| compound | space group | case | method | remark | result | experimental value |
|---|---|---|---|---|---|---|
| magnesium sulfide | P63mc | S-site N (N_{S}) (site 4 of 4), sublattice concentration 1/24 | DFT (PBE) | - | net spin moment of the cell 1 μB; largest spin moment on one atom 0.541 μB | - |
| rutile titanium dioxide | P42/mnm | (001) slab, 14.6 Å thick layer | hybrid DFT (HSE06) | - | calculated smallest direct gap 3.885 eV | bulk TiO2 (rutile, P42/mnm): smallest direct gap 3.2 eV |
| InSbSe3 | R3m | - | PBE+D4 | - | bulk modulus 39 GPa | - |
| AgCl | - | (110) film, about 10 Å thick | hybrid DFT (HSE06) | - | calculated smallest direct gap 2.488 eV | - |
| CuAg3Cl4 | P-43m | - | DFT (LDA) | doubtful: it includes the strain energy of another functional's geometry | energy of mixing from CuCl and AgCl in the F-43m structure 0.750 meV/atom | - |
| MnSb2Se4 | C2/m | - | rev-vdW-DF2 | - | lattice constant a 13.11 Å; lattice constant b 3.991 Å; lattice constant c 15.15 Å; β of the conventional cell 115.6 ° | a = 13.076, b = 3.965, c = 15.236 Å (single crystal, single-crystal X-ray diffraction, on the paper's own axes) |
| BiSbSeTe2 | P21/m | two-dimensional crystal, 3-layer-thick film | HSE06@PBE | - | calculated band gap 0.67 eV | - |
| CsKF2 | P4/mmm | (110) slab, 11.4 Å thick layer | r²SCAN+D3(BJ) | doubtful: it includes the strain energy of another functional's geometry | surface energy 0.17 J/m² | - |
| ScIn3O6 | Cm | - | DFT (PBEsol) | - | volume 12.9 Å³ per atom | - |
| Cs2SnBr5Cl | I4mm | - | DFT (PBEsol) | - | electron effective mass 0.37 electron masses | - |
| iron monosilicide | P63/mmc | (10-10) slab, 7.2 Å thick layer | SevenNet-l3i5 (machine-learned potential) | - | surface energy 1.65 J/m² | - |
| TiMoN2 | P-6m2 | N-site C (C_{N}), biaxial ε∥ = +0.8% on (0001), 25% C | DFT (PBE) | - | lattice constant a 2.889 Å; lattice constant c 5.584 Å; mean distance from the doped site to its 6 nearest neighbours 2.170 Å; change in volume per atom 0.305 % | - |
| Si2CGe | P3m1 | neutral Ge vacancy (V_{Ge}) (site 1 of 3), 36 atoms per supercell | GFN1-xTB (tight binding) | - | density of states within about 0.4 eV of the Fermi level 0.146 states/eV per atom | - |
| Al2PAs | Cm | (010) slab, 4.0 Å thick layer | DFT (PBEsol) | - | calculated smallest direct gap 2.167 eV | - |
| MnAu2 | I4/mmm | (001) slab, 8.7 Å thick layer | DFT (PBEsol) | - | mean distance to the nearest neighbour 2.747 Å; distance between the film's outermost nuclei 7.189 Å; shortest distance between two atoms 2.727 Å | - |
| SnGeO4 | Cmmm | (010) slab, 9.8 Å thick layer | SevenNet-l3i5 (machine-learned potential) | - | surface energy 1.00 J/m² | - |